Crystal; Space group; System; Functional; Remark; Result; experiment
SnGe2Si3N8; Pm; -; PET-OMat-S (machine-learned potential); -; "Hill shear modulus 80.35 GPa; Young's modulus (Voigt–Reuss–Hill average) 204.6 GPa"; -
MgBe2N2; P-3m1; -; DFT (LDA); -; "Hill shear modulus 185.0 GPa; Young's modulus (Voigt–Reuss–Hill average) 426.8 GPa; elastic stiffness c11 475.9 GPa; elastic stiffness c12 76.30 GPa; elastic stiffness c13 73.88 GPa"; -
Mg2Zn2S3Se; P3m1; on the lattice of Cd2Zn2S3Se; PET-OMat-S (machine-learned potential); -; "Hill shear modulus 22.94 GPa; Young's modulus (Voigt–Reuss–Hill average) 58.43 GPa; elastic stiffness c11 76.83 GPa; elastic stiffness c12 30.11 GPa; elastic stiffness c13 21.57 GPa; elastic stiffness c33 87.13 GPa"; -
VBrCl; Cm; -; MACE-MPA-0+D3(BJ) (machine-learned potential); doubtful; "Hill shear modulus 14.80 GPa; Young's modulus (Voigt–Reuss–Hill average) 37.27 GPa; Hill-averaged Poisson ratio 0.259"; -
Cd5HgS3Se3; Cm; -; MACE-MPA-0 (machine-learned potential); -; "Hill shear modulus 13.79 GPa; Young's modulus (Voigt–Reuss–Hill average) 37.46 GPa"; -
Ta2I; C2/m; -; PET-MAD-S 1.6 (machine-learned potential); -; "Hill shear modulus 57.93 GPa; Young's modulus (Voigt–Reuss–Hill average) 148.3 GPa; Hill-averaged Poisson ratio 0.280; longitudinal wave velocity of the polycrystalline aggregate 3.875 km/s; isotropic aggregate VS 2.142 km/s; Debye characteristic temperature from elastic data 255.8 K"; -
rock-salt TaC; Fm-3m; at 3 GPa; PET-OMAD-S (machine-learned potential); -; "Hill shear modulus 159.5 GPa; Young's modulus (Voigt–Reuss–Hill average) 410.3 GPa; elastic stiffness c11 691.2 GPa; elastic stiffness c12 134.3 GPa; elastic stiffness c44 107.9 GPa; Hill-averaged Poisson ratio 0.286"; "TaC (B1, Fm-3m) at ambient pressure: C11 = 550 GPa (single crystal, neutron data), C12 = 150 GPa (single crystal, neutron data), C44 = 190 GPa (single crystal, neutron data); TaC (Fm-3m) at ambient pressure: shear modulus = 216 GPa (room-temperature experiment of Brown et al. 1966), Young's modulus = 550 GPa, Poisson's ratio = 0.24 (298 K)"
ordered Si0.5Sn0.5; P3m1; -; DFT-r2SCAN; -; "Hill shear modulus 42.00 GPa; Young's modulus (Voigt–Reuss–Hill average) 103.2 GPa; elastic stiffness c11 127.0 GPa; elastic stiffness c12 37.65 GPa; elastic stiffness c13 23.66 GPa"; -
HfTa2V4N7; C2/m; -; SevenNet-0 (machine-learned potential); -; "Hill shear modulus 68.25 GPa; Young's modulus (Voigt–Reuss–Hill average) 189.0 GPa; Hill-averaged Poisson ratio 0.385; longitudinal wave velocity of the polycrystalline aggregate 6.041 km/s; isotropic aggregate VS 2.616 km/s; Debye characteristic temperature from elastic data 408.2 K"; -
GeZrO3; Pm-3m; on the lattice of SnZrO3; LAK; -; "Hill shear modulus 66.33 GPa; Young's modulus (Voigt–Reuss–Hill average) 172.5 GPa; elastic stiffness c11 273.4 GPa; elastic stiffness c12 78.82 GPa; elastic stiffness c44 51.10 GPa"; -
zinc-blende ScN; F-43m; -; DFT-PBEsol; -; "Hill shear modulus 44.30 GPa; Young's modulus (Voigt–Reuss–Hill average) 120.9 GPa; elastic stiffness c11 178.7 GPa; elastic stiffness c12 134.5 GPa; elastic stiffness c44 70.34 GPa"; -
ZnGa4; Ccce; -; PET-OMat-S (machine-learned potential); -; "Hill shear modulus 10.41 GPa; Young's modulus (Voigt–Reuss–Hill average) 29.17 GPa; Γ-point frequency of the computational cell's topmost phonon branch 185.2 cm⁻¹; Hill-averaged Poisson ratio 0.401; longitudinal wave velocity of the polycrystalline aggregate 3.243 km/s; isotropic aggregate VS 1.317 km/s"; -